Computed values

Pb4CdSe5 (space group R-3m) by GGA-PBEsol -> heat of formation -0.52 eV atom⁻¹
Mg5SnS4Te2 (space group P3m1, no. 156) by WC -> heat of formation -0.97 eV atom⁻¹
Ga3InN2As2 (space group Pm, no. 6) by MACE-MPA-0 (machine-learned potential) -> Debye temperature (elastic) 293.1 K
C8H8N18O8 (space group P-1, no. 2) by HSE06+D3 -> average volume per atom 10.4 Å³ per atom [expt.: volume = 10.31 Å³/atom (85 K, diffraction)]
MoCr4Al (space group F-43m, no. 216) by r²SCAN -> DOS within ~0.2 eV of EF 0.547 states/eV per atom, G_VRH 106.6 GPa, VRH Young's modulus 278.5 GPa, c11 364.0 GPa, c12 177.7 GPa, c44 116.6 GPa
MgZnSn2O6 (space group R3, no. 146) by revTPSS -> electron effective mass m* 0.24 m_0
Zr2Ag2Ga3Sn (space group Fmmm, no. 69) by r2SCAN+SOC (remark: doubtful: it includes the strain energy of another functional's geometry) -> heat of formation -0.36 eV atom⁻¹
ScFeSb (space group P63mc), spins ferromagnetic by r²SCAN -> DOS within ~0.4 eV of EF 0.506 states/eV per atom, spin polarisation of the electronic states near the Fermi level -72.51 %, maximum local spin moment 2.261 μB
CuAgGa4As2Te4 (space group C222, no. 21), external pressure of 8 GPa by r²SCAN -> calculated bandgap 0.74 eV
ZnIn2SnN4 (space group Pm, no. 6) by GGA-PBEsol -> incompressibility 137 GPa
PdPt6Au2In3 (space group P3m1) by GGA-PBEsol -> DOS within ~0.4 eV of EF 0.433 states/eV per atom
Cs6OSe2 (space group P-3m1, no. 164) by HSE -> heat of formation -1.07 eV atom⁻¹
VCoGe (space group Pnma), -0.8% biaxial strain in the (001) plane by r²SCAN -> E_strain 1.795 meV/atom, ⟨σ∥⟩ (tension positive) -2.688 GPa
MnO (space group Cm, no. 8), external pressure of 8 GPa by PBEsol+SOC -> maximum local spin moment 4.041 μB, maximum absolute m_orb over all atomic sites 0.001 μB [expt.: MnO (Fm-3m) at ambient pressure: ordered moment = 5 μB (for Mn, neutron diffraction)]
Ag2CdGeSeTe3 (space group Aem2), Cm order with 42% unlike pairs by GGA-PBEsol -> average volume per atom 29.8 Å³ per atom
Cu2HgSnSTe3 (space group Cm, no. 8), +3% strain along [010], no Poisson relaxation by GGA-PBEsol -> DOS within ~0.2 eV of EF 0.084 states/eV per atom, E_strain 6.202 meV/atom, axial stress under uniaxial loading (tensile positive) 2.482 GPa
Ag3AsO4 (space group P-43n, no. 218), biaxially strained by -1% in the (001) plane by PET-MAD-S 1.6 (machine-learned potential) -> E_strain 0.690 meV/atom, ⟨σ∥⟩ (tension positive) -0.793 GPa
Cs2SnPbSe6 (space group P1, no. 1), biaxially strained by -1% in the (001) plane by r²SCAN -> unit cell dimension a 7.208 angstrom, b 7.471 angstrom, c 8.231 angstrom, calculated density 4.845 g/cm³, mean nearest-neighbour (NN) spacing 2.774 angstrom, minimum distance from Se to its nearest neighbors 2.385 angstrom
WSi4C5 (space group R3m, no. 160) by r²SCAN -> DOS within ~0.2 eV of EF 0.191 states/eV per atom
Rb2SnSb2 (space group Ibam, no. 72) by HSE -> unit cell dimension a 7.831 angstrom, b 14.95 angstrom, c 7.522 angstrom, calculated density 4.021 g/cm³, mean nearest-neighbour (NN) spacing 3.216 angstrom
CaSnSb2O8 (space group C2/m) by r²SCAN -> ⟨d⟩ from the Sb site to its 4 NNs 1.983 angstrom
Ce2AgAuSn2 (space group P3m1, no. 156) by HSE -> DOS within ~0.2 eV of EF 0.090 states/eV per atom, spin polarisation of the electronic states near the Fermi level 57.56 %, maximum local spin moment 0.993 μB
Ag2CuAsTe4 (space group I-4, no. 82) by optB86b-vdW (remark: doubtful: it includes the strain energy of another functional's geometry) -> heat of formation 0.06 eV atom⁻¹
ZnSiSbAs (space group I212121, no. 24) by GGA-PBEsol -> heat of formation -0.02 eV atom⁻¹
CuAgGaBO4 (space group I-4, no. 82) by SevenNet-l3i5 (machine-learned potential) (remark: without LO-TO splitting) -> maximum zone-center phonon frequency (no LO-TO splitting) 834 cm⁻¹
Hf3FeCo2 (space group P-3m1), +2.25% shear strain between [11-20] and [1-100] by GGA-PBEsol -> DOS within ~0.4 eV of EF 0.785 states/eV per atom, spin polarisation of the electronic states near the Fermi level 9.00 %, maximum local spin moment 0.828 μB, E_strain 1.610 meV/atom, tangential stress 1.508 GPa
BaNaBiTe3 (space group P21/m) by r²SCAN -> ⟨d⟩ from the Na site to its 6 NNs 3.224 angstrom
MoIrCo5Al (space group Amm2, no. 38), biaxially strained by -1.5% in the (100) plane by r²SCAN -> E_strain 9.262 meV/atom, ⟨σ∥⟩ (tension positive) -8.442 GPa
CsH (space group Pm-3m, no. 221), biaxially strained by +3% in the (111) plane by WC -> hole effective mass (harmonic mean over directions) 0.427 m_0
WV4 (space group I4/m, no. 87), biaxially strained by -1% in the (001) plane by GGA-PBEsol -> DOS within ~0.2 eV of EF 1.377 states/eV per atom, E_strain 3.166 meV/atom, ⟨σ∥⟩ (tension positive) -3.637 GPa
orthorhombic PdSn, +0.75% uniaxial deformation along [100] by r²SCAN -> maximum first-shell bond length around tin 2.821 angstrom, mean strain normal to the load axis -0.321 %
fct CoPt, 120° spiral magnetic order by GGA-PBEsol -> magnetic moment 0.00 μB per atom [expt.: CoPt (P4/mmm): net moment = 1.2 μB/atom]